Calculated properties

According to vdW-DF-cx, Cs2CuF6 in Fm-3m, No. 225 has a density of states within about 0.2 eV of the Fermi energy of 0.600 states/eV per atom, a spin polarization near EF of 99.62 % and a largest local spin magnetic moment μ_spin of 0.437 μ_B.
At the PW91 level, ZrNbO4 in P4/mmm, No. 123 shows a density of states within about 0.2 eV of the Fermi energy of 0.726 states/eV per atom.
According to DFT (PBE), PtNiSi2 in Pmc21, No. 26 (-3.6% uniaxial strain along [010], other dimensions held) has a density of states within about 0.2 eV of the Fermi energy of 0.224 states/eV per atom, a strain energy of 15.52 meV/atom and an applied uniaxial stress (σ > 0 for tension) of -10.75 GPa.
According to r2SCAN+rVV10, Ru2PtNi in P-6m2, No. 187 has a density of states within about 0.2 eV of the Fermi energy of 1.173 states/eV per atom.
At the DFT (r2SCAN) level, nickel monosilicide (NiSi) in Pmmn, No. 59 (+1.5% biaxial strain in the (001) plane, other dimensions held) shows a density of states within about 0.2 eV of the Fermi energy of 0.280 states/eV per atom and an average vF of 5.939 10⁵ m/s.
At the DFT (PBE) level, Ti2IrPdSi4 in Pm (+1.5% biaxial strain in the (001) plane) shows a density of states within about 0.2 eV of the Fermi energy of 0.561 states/eV per atom, a strain energy of 2.422 meV/atom and a mean in-plane stress (negative in compression) of 1.829 GPa.
According to revTPSS, ZnSbBiSe in P4/nmm, No. 129 (at 3 GPa) has a density of states within about 0.2 eV of the Fermi energy of 0.250 states/eV per atom.
According to DFT (PBEsol), TiMnGa2 in Cmmm, No. 65 (+2.25% biaxial strain in the (001) plane) has a density of states within about 0.2 eV of the Fermi energy of 0.704 states/eV per atom, a spin polarization near EF of 8.23 %, a largest local spin magnetic moment μ_spin of 2.636 μ_B and a mean in-plane stress (negative in compression) of 3.659 GPa.
According to LDA (VWN), Fe3PtNi2 in P4/mmm, No. 123 (on the lattice of Fe3PtPd2) has a density of states within about 0.2 eV of the Fermi energy of 0.865 states/eV per atom, a spin polarization near EF of -57.86 % and a largest local spin magnetic moment μ_spin of 2.869 μ_B.
According to LAK, NiAgIn in P3m1, No. 156 (on the lattice of NiCuIn) has a density of states within about 0.2 eV of the Fermi energy of 0.382 states/eV per atom.
According to DFT (PBE), ZrTaW2Mo4 in R-3m, No. 166 has a density of states within about 0.2 eV of the Fermi energy of 0.622 states/eV per atom.
At the DFT (PBE) level, Pt2Ge in P63/mmc, No. 194 (at 4.5 GPa) shows a density of states within about 0.2 eV of the Fermi energy of 0.570 states/eV per atom.
According to DFT (PBEsol), Zr2Ni in I4/mcm has a density of states within about 0.2 eV of the Fermi energy of 1.026 states/eV per atom and a m.p. of 1302 K. As measured, Zr2Ni (I4/mcm) has a melting point of 1393 K.
According to MS2, Pb3GeSn2 in Imm2, No. 44 has a density of states within about 0.2 eV of the Fermi energy of 0.179 states/eV per atom.
At the DFT (PBEsol) level, Cu2Mn2AsPb in P4mm, No. 99 shows a density of states within about 0.2 eV of the Fermi energy of 0.477 states/eV per atom, a spin polarization near EF of -30.79 % and a largest local spin magnetic moment μ_spin of 3.692 μ_B.
At the vdW-DF-cx level, TiNbN2 in C2/m, No. 12 shows a density of states within about 0.2 eV of the Fermi energy of 0.415 states/eV per atom.
At the DFT (PBEsol) level, Pd3Ga in Pm-3m, No. 221 shows a density of states within about 0.2 eV of the Fermi energy of 0.870 states/eV per atom and an average vF of 3.268 10⁵ m/s.
According to DFT (LDA), titanium monophosphide (TiP) in Fm-3m, No. 225 has a density of states within about 0.2 eV of the Fermi energy of 0.604 states/eV per atom, an average vF of 5.382 10⁵ m/s, a VRH shear modulus G of 92.88 GPa, a modulus of elasticity (Hill average) of 231.7 GPa, a stiffness matrix element C11 of 374.3 GPa and a stiffness matrix element C12 of 42.28 GPa.
At the DFT (PBEsol) level, RuIrCuPt in P4mm, No. 99 shows a density of states within about 0.2 eV of the Fermi energy of 0.661 states/eV per atom, an average vF of 4.870 10⁵ m/s, a Drude plasma energy ħω_p averaged over directions of 5.892 eV, an unscreened plasma energy in the basal plane of 6.273 eV, an intraband plasma frequency ωp (E ∥ c) of 5.042 eV and a directionally averaged resistivity–mean free path product of 7.901 10⁻¹⁶ Ω m².
According to DFT (PBEsol), CoNi3Si2 in P-3m1, No. 164 (remark: doubtful: the average over energy may be far from the value at the Fermi level itself, and can even change the other way) has a density of states within about 0.2 eV of the Fermi energy of 0.564 states/eV per atom.
According to DFT (PBE), CuSbSe2 in R3m has a density of states within about 0.2 eV of the Fermi energy of 0.453 states/eV per atom and an average vF of 3.707 10⁵ m/s.
According to optB88-vdW, ZrRu2N3 in I4/mmm, No. 139 has a density of states within about 0.2 eV of the Fermi energy of 0.595 states/eV per atom, a spin polarization near EF of -9.98 % and a largest local spin magnetic moment μ_spin of 0.531 μ_B.
According to DFT (PBEsol), Hf3Nb3C4 in P3m1 (at 8 GPa) has a density of states within about 0.2 eV of the Fermi energy of 0.540 states/eV per atom.
According to DFT (PBE), Cu3Mn3AsSb2 in P3m1, No. 156 has a density of states within about 0.2 eV of the Fermi energy of 0.494 states/eV per atom, a spin polarization near EF of -24.77 % and a largest local spin magnetic moment μ_spin of 3.816 μ_B.